DFT results

rhombohedral Rb3CrO3F3 (R3) by CHGNet 0.3.0+D3(BJ) (machine-learned potential) -> volume 18.4 Å³/atom
orthorhombic Sn2Ge4SiC (Fmm2), +2.4% strain along [001], no Poisson relaxation by r2SCAN+D3(BJ) -> density of states within about 0.2 eV of the Fermi level 0.035 states/eV per atom
tetragonal Ti3Mo2Al (P4/mmm) by TPSS -> energy of formation -0.23 eV/atom
L10 CoPt, uniaxial [001] strain of -2% by optB88-vdW -> net moment 1.11 μB/atom; vs measured: unstrained CoPt (P4/mmm): net moment = 1.2 μB/atom
trigonal Sc3In2GaN6 (P3m1), +2.25% shear deformation between [1-100] and [0001] by GGA-PBEsol (remark: doubtful) -> static permittivity 13.3
cubic Al3Ge (Pm-3m) by r²SCAN (remark: doubtful) -> phonon-limited resistivity at 300 K 6.3 μΩ cm
RbCdBiF6 (P312) by GGA-PBEsol (remark: doubtful) -> hole mass (harmonic mean over directions) 6.832 m_e
Mo5Pt3 (Cmmm), on the lattice of Nb5Pt3 by HSE -> calculated band gap 0.00 eV
α-GeSe (Pnma) by rVV10 (remark: without LO-TO splitting) -> top optical phonon 209 cm-1; vs measured: GeSe (gamma, hexagonal layered, P63mc): highest zone-centre phonon = 269 cm⁻¹ (Raman spectroscopy)
orthorhombic TiZrW2N4 (Amm2) by r²SCAN (remark: doubtful) -> phonon-limited resistivity at 300 K 41.0 μΩ cm
orthorhombic MgY2O4 (Cmcm) by vdW-DF-cx -> hole mass (harmonic mean over directions) 1.087 m_e
Ta3In (Pm-3n) by SCAN+rVV10 -> density of states within about 0.2 eV of the Fermi level 1.354 states/eV per atom, energy relative to the P4/mmm structure 70.39 meV/atom
orthorhombic Rb2AuAs (Cmcm) by PET-OMAD-S+D3(BJ) (machine-learned potential) -> energy of formation -0.45 eV/atom
Mg2PN3 (Cmc21), -2% biaxial strain in the (100) plane by r²SCAN -> calculated smallest direct gap 5.070 eV
tetragonal Zr2PdAuCu2In2 (P-4m2) by GGA-PBEsol -> elastic constant C33 161.3 GPa, elastic constant C44 76.90 GPa, Poisson's ratio (Hill average) 0.367, longitudinal speed of sound in a polycrystal 4.406 km/s, transverse speed of sound in a polycrystal 2.022 km/s, elastic Debye temperature 263.1 K
trigonal Hf2C (P-3m1) by AM05 -> density of states within about 0.2 eV of the Fermi level 0.647 states/eV per atom, mean Fermi velocity 3.302 10⁵ m/s